- BaBe2Si2O7 in Pmn21: r2SCAN cell volume per atom 11 Å³/atom [lab value: volume = 11.16 Å³/atom (293 K, diffraction)]
- trigonal Si5 Sn1 in P-3m1, temperature: 300: Boltzmann equation in PET-MAD, on a structure that the potential relaxed and DFT didn't proportion of lattice thermal conductivity due to interband phonon tunnelling at 300 K (Boltzmann transport, machine-learned interatomic potential) 0.63 %, Γ_4ph/Γ_total of heat-carrying modes (300 K, BTE, ML potential) 8.6 %, mean free path above which phonons carry half of the heat at 300 K (Boltzmann transport, machine-learned potential) 78.4 nm, a-axis lattice thermal conductivity at 300 K (BTE, machine-learned potential) 42.72 W/m·K, κ_L along b at 300 K (BTE, MLIP) 42.72 W/m·K, MLIP-based BTE lattice thermal conductivity along c at 300 K 12.50 W/m·K
- GaSe in C2/m: r²SCAN+rVV10 shear modulus of elasticity 17 GPa, E 43 GPa
- BiRuIrTeSeS in P21: optB86b-vdW density 10.30 g/cc, energy relative to competing phases 72 meV per atom
- Ni3Pt in P63/mmc, (10-11) surface: r2SCAN specific surface energy 2.1 J m-2
- Ca2Pr3As4Br in R-3m, temperature: 300: r²SCAN+rVV10 relative weight of four-phonon processes in the scattering of heat-conducting phonons at 300 K (r2SCAN Boltzmann transport) 17.2 %, r2SCAN BTE mean free path Λ_50 at 50% thermal conductivity accumulation at 300 K 15.8 nm
- tetragonal Co2 Si2 Y1 in I4/mmm: r2SCAN 300 K resistivity of 8-nm-wide square nanowires calculated with the r²SCAN functional 17.4 uOhm cm
- orthorhombic Ga1 Pt1 Si1 in Cmce: r2SCAN density 10.14 g/cc, energy relative to competing phases 52 meV per atom, cohesive energy 4.91 eV atom⁻¹, electronic DOS g(E_F) 0.24 per eV per atom